First-principles data

Ba3CaMg(001) surface (space group Cmcm, orthorhombic), d_slab = 6.2 Å
functional: HSE06
calculated band gap: 0.00 eV

Ca3InO (space group Pm-3m, cubic)
functional: HSE12s
calculated band gap: 0.00 eV

Ta2NbWRu2(100) surface (space group Cmmm, orthorhombic), d_slab = 6.7 Å
functional: WC
calculated band gap: 0.00 eV

ZrTi2Nb3Ni9 (space group P1, triclinic)
functional: HSE06
calculated band gap: 0.00 eV

BaZrIr(100) surface (space group P4/nmm, tetragonal), d_slab = 9.3 Å
functional: r2SCAN
calculated band gap: 0.00 eV

RbInBr2 (space group C2/c, monoclinic)
functional: evGW0@r²SCAN
calculated band gap: 3.86 eV

La2Si2O7 (lanthanum disilicate) (space group C2/m, monoclinic), (110) face, d_slab = 5.7 Å
functional: HISS
calculated band gap: 5.70 eV

SrPb5Te6 (space group P-31m, trigonal)
functional: HSE06
calculated band gap: 0.50 eV

LiSO3F (lithium fluorosulfonate) (space group C2/m, monoclinic), atomically thin sheet, 2-layer-thick film
functional: mBEEF
calculated band gap: 6.91 eV

Ba2Ag2CoO2Se2 (space group I4/mmm, tetragonal)
functional: HSE06
remark: doubtful
calculated band gap: 1.02 eV
measured: band gap = 1.49 eV (optical)

Ag2HgGeS3Te (space group Cm)
functional: HSE06
calculated band gap: 0.83 eV

Cs2SrSn2S4 (space group C2/m, monoclinic)
functional: PBEsol
calculated band gap: 0.87 eV

CuAgSb2S4 (space group Pmn21)
functional: HSE06
calculated band gap: 1.72 eV

SnSi3CGe3 (space group R3m), (11-20) surface, 7.6 Å film
functional: PBEsol
calculated band gap: 0.00 eV

Ca5Au4Ge(110) surface (space group P4/mmm, tetragonal), d_slab = 5.0 Å
functional: r²SCAN+SOC
calculated band gap: 0.00 eV

NbPtPd4(100) surface (space group Cmmm, orthorhombic), d_slab = 5.9 Å
functional: HSE06
calculated band gap: 0.00 eV

Mg3HfTi2N6(010) surface (space group C2/m, monoclinic), d_slab = 9.2 Å
functional: PBEsol
calculated band gap: 1.01 eV

VPt3S4Se4 (space group Pm, monoclinic), atomically thin sheet, 2-layer-thick film
functional: r2SCAN
calculated band gap: 0.36 eV

PdAu4Ag3, film, in (100) orientation,, approximately 10 Å in thickness, {110}-oriented with respect to the parent tetragonal axes
functional: HSE06
calculated band gap: 0.00 eV

InFeTa2O8 (space group Cm, monoclinic)
functional: HSE06
calculated band gap: 3.41 eV

BaSrO2 (space group P-6m2), (11-20) surface, 9.1 Å film
functional: r²SCAN+D3(BJ)
calculated band gap: 1.31 eV

ZrCuGe (space group P4/nmm), (001) surface, 13.3 Å film
functional: r2SCAN
calculated band gap: 0.00 eV

CaMg2Cu2(010) surface (space group C2/m, monoclinic), d_slab = 8.1 Å
functional: MS-B86bl
calculated band gap: 0.00 eV

FeSi4As4 (space group P1, triclinic)
functional: HSE12
calculated band gap: 1.90 eV